Calculated properties

| formula | space group | system | observed | theory | remark | result |
|---|---|---|---|---|---|---|
| TiCuPtAl | F-43m | - | - | r2SCAN-L | - | calculated band gap 0.00 eV |
| ordered Ba0.5Sr0.5Mg2Cu2 | Cmmm, orthorhombic | - | - | GGA-PBEsol | - | ΔEf -0.03 eV/atom |
| Ta2V2C3 | R3m | - | - | HSE06 | - | density of electronic states g(E) within roughly 0.2 eV on either side of the Fermi level 0.234 states/eV per atom |
| ordered In0.25Ga0.5Al0.25As | Pmm2, orthorhombic | - | - | GW (G0W0 from HSE06) | - | calculated band gap 1.59 eV |
| zinc-blende CdSe | F-43m, cubic | -3% (110) biaxial strain, out-of-plane dimension fixed | - | LDA | - | strain energy Es 20.67 meV atom⁻¹; average of the two in-plane principal stresses (tension taken as positive) -4.255 GPa |
| CdIn2GeSbAs3 | Cm, monoclinic | +1.5% axial strain in the [010] direction | - | LDA | - | V/N 27.2 A^3/atom |
| Au2HgSiS2Se2 | Fmm2, orthorhombic | fixed Ag2HgSiS2Se2 cell | - | PET-MAD-S 1.6+D3(BJ) (machine-learned potential) | - | minimum optical phonon frequency ω_min at the Γ point (imaginary modes negative) -49.50 cm^-1 |
| Sr2ZnSe2F2 | P-4m2, tetragonal | - | - | LDA | - | effective mass of electrons 0.26 m₀ |
| Ti2C | P-31m, trigonal | - | - | HSE06 | - | density of electronic states g(E) within roughly 0.2 eV on either side of the Fermi level 0.717 states/eV per atom |
| ordered In0.25Ga0.75N | R3m, rhombohedral | [1-100]–[11-20] shear strain: +0.75% | - | GGA-PBEsol | - | strain energy Es 0.213 meV atom⁻¹; τ_shear 0.735 GPa |
| HSbS2 | C2/m | - | - | LDA | - | ΔEf -0.31 eV/atom |
| LaCeY6Ag4 | I4/mmm, tetragonal | - | - | LDA | doubtful | V/N 24.3 A^3/atom |
| pyrochlore Lu2Hf2O7 | Fd-3m | - | - | DD-RSH-CAM | - | calculated band gap 5.55 eV |
| 2H-WS2 | - | -1.5% axial strain in the [1-100] direction | unstrained WS2 (P63/mmc): thermal conductivity 53 W/(m K) (bilayer), thermal conductivity 124 W/(m K) (in the basal plane, 295 K), thermal conductivity 2.9 W/(m K) (along c, 295 K, frequency-domain thermoreflectance) | r2SCAN+D3(BJ) | - | minimum optical phonon frequency ω_min at the Γ point (imaginary modes negative) 25.91 cm^-1; mean phonon thermal conductivity κph at a temperature of 300 K 133.9 W/(m·K); 300 K lattice thermal conductivity (LTC) transverse to the c axis 199.2 W/(m·K); κL,c(300 K) 3.398 W/(m·K); orientation-averaged phonon thermal conductivity at room temperature for isotopically pure material 183.5 W/(m·K) |
| K2NaIrF6 | Fm-3m, cubic | - | - | WC | doubtful: it includes the strain energy of another functional's geometry | ΔEf -2.29 eV/atom |
| MgHf2Sn | P4/mmm, tetragonal | - | - | GGA-PBEsol | - | Debye temperature ΘD from the average sound velocity 276.9 K |
| Sc2Ir3Ga | R-3m | - | - | r²SCAN | - | V/N 16.4 A^3/atom |
| BaCu2SiS4 | I-42m | - | - | MACE-MPA-0 (machine-learned potential) | - | bulk modulus 54 GPa |
| Cs2KCl3 | P-3m1, trigonal | - | - | GW (G0W0 from HSE06) | - | calculated band gap 7.92 eV |
| Au2SnSb | R-3m, rhombohedral | - | - | r²SCAN | - | minimum optical phonon frequency ω_min at the Γ point (imaginary modes negative) 81.49 cm^-1 |
| TiCuRhGa | F-43m, cubic | - | - | r2SCAN+SOC | - | ΔEf -0.56 eV/atom |
| Al5C3N | P63mc, hexagonal | +1% strain along [11-20], no Poisson relaxation | unstrained Al5C3N (alloy, P63/mmc): band gap 2.2 eV | HSE06 | - | calculated band gap 1.65 eV |
| LiI | P-3m1, trigonal | +0.5% axial strain in the [1-100] direction | - | vdW-DF2 | - | minimum optical phonon frequency ω_min at the Γ point (imaginary modes negative) 45.73 cm^-1 |
| Ba4Zr3PbO12 | Im-3m, cubic | +1.6% strain along [111], no Poisson relaxation | - | GGA-PBEsol | without LO-TO splitting | highest Γ-point phonon frequency 740 cm^-1 |
| B4P2AsSb | P-4m2 | - | - | r²SCAN | without LO-TO splitting | highest Γ-point phonon frequency 752 cm^-1 |
| Sr2CaSnTe4 | P2/m | - | - | GGA-PBEsol | - | mean electronic dielectric constant ε∞ 8.665; n∞ (orientational average) 2.944 |
| Te | P3121, trigonal | at 2 GPa | Te (P3121) at ambient pressure: volume 33.94 Å³/atom (diffraction) | HSE06 | - | V/N 32.4 A^3/atom |
| CsInC2S6 | R-3, rhombohedral | - | - | WC | doubtful: it includes the strain energy of another functional's geometry | ΔEf -0.21 eV/atom |
| InPO4 | Cmcm, orthorhombic | fixed BiPO4 cell | - | r2SCAN+D3(BJ) | - | calculated lowest direct bandgap 2.040 eV |
| PbRu2O6 | P-31m, trigonal | fixed PbMn2O6 cell | - | GGA-PBEsol | - | calculated band gap 0.00 eV |
| Ta2B | R3m, rhombohedral | - | - | HSE06 | - | density of electronic states g(E) within roughly 0.2 eV on either side of the Fermi level 0.441 states/eV per atom |
| Sm2ZnAl | P4/mmm | on the lattice of Sm2ZnIn | - | HSE06 | doubtful: a control may not isolate what it is meant to, or may not be quite as described | minimum optical phonon frequency ω_min at the Γ point (imaginary modes negative) 63.94 cm^-1 |